Calculations on As3GaIn2 (space group I-4m2) with DFT-LDA (remark: without LO-TO splitting) yield a highest zone-center phonon frequency of 247 cm-1.

Calculations on an atomically thin sheet of C (biaxial in-plane strain ε = +2.4%) with CHGNet 0.3.0 (machine-learned potential) yield an energy relative to the unstrained cell of 33.51 meV/atom and a mean in-plane stress, positive in tension of 8.689 N/m.

Calculations on SbB3N4 (space group P-6m2) with rev-vdW-DF2 yield a density of 3.840 g/cm³, a mean distance to the nearest neighbour of 1.737 Å, a lattice constant a of 3.007 Å, a lattice constant c of 11.61 Å and a mean distance from the Sb site to its 3 nearest neighbours of 1.736 Å.

With GFN1-xTB (tight binding), we obtain for B4NAs3 (space group Pmm2) a volume of 11.2 Å³/atom.

Calculations on InN2Sc (space group R3m) with PET-OMat-S (machine-learned potential) (remark: without LO-TO splitting) yield a highest zone-center phonon frequency of 565 cm-1.

With GGA-PBE, we obtain for FeMnPdPt (space group P4mm) (in the unit cell of MnFePtNi) a net magnetic moment of 0.00 μB/atom.

With GGA-PBE, we obtain for BiKMg (space group P4/nmm) (+2.25% shear, axes [100] and [001]) a mean distance to the nearest neighbour of 3.233 Å, a shortest distance from Bi to its first shell of neighbours of 3.013 Å and a longest distance from Bi to its first shell of neighbours of 3.027 Å.

With SCAN, we obtain for LiNZn (space group P-43m) (remark: doubtful: it includes the strain energy of another functional's geometry) a formation energy of -0.35 eV/atom. In the lab, LiNZn (F-43m) shows a formation enthalpy of -137 kJ/mol (powder, high-temperature oxide melt drop solution calorimetry).